Simulation summary

NiMoO3 (R-3) by r²SCAN -> cell volume per atom 10 Å³/atom
TiInCl6 (R-3) by mBEEF (remark: doubtful: it includes the strain energy of another functional's geometry) -> formation energy from the elements -1.5 eV/atom
rock-salt RbF (Fm-3m) by vdW-DF-C09 -> cell volume per atom 22 Å³/atom [experimental value: volume 22.43 Å³/atom (diffraction)]
C16H4Cl4N4 (P-1) by DFT-LDA -> computed smallest valence-to-conduction band gap at the same k-point 1.573 eV
CaAgTeF (P4/nmm) by PET-MAD-S 1.6 (machine-learned potential) -> elastic stiffness c44 26.62 GPa, Poisson's ratio (Voigt–Reuss–Hill average) 0.317, vL (polycrystal) 3.935 km s⁻¹, transverse elastic wave velocity in the polycrystal 2.036 km s⁻¹, elastic-constant Debye temperature TD 246.2 K
Ta6HgAu (P4/mmm) by r²SCAN -> cell volume per atom 18 Å³/atom
hcp Cu (P63/mmc), +4.5% biaxial strain in the (0001) plane by HSE -> cell volume per atom 13 Å³/atom [experimental value: unstrained Cu (Fm-3m): volume 11.50 Å³/atom (diffraction)]
Cu5Ir (Cmmm) by GGA-PBEsol -> formation energy from the elements 0.1 eV/atom
Ti3MoCu2 (P-3m1) by MS-PBEl -> electronic density of states near the Fermi level (within about 0.2 eV) 1.065 states/eV per atom
Ni (Fm-3m), -0.75% uniaxial strain along [111] by MEAM (force field) -> cell volume per atom 11 Å³/atom [experimental value: unstrained Ni (Fm-3m): volume 10.94 Å³/atom (293 K, diffraction)]
Ti2V2SiGe (I4mm) by GAM -> cell volume per atom 14 Å³/atom
Hf2Zr2S5Se3 (Pm) by HSE06+D3 -> computed Eg 1.2 eV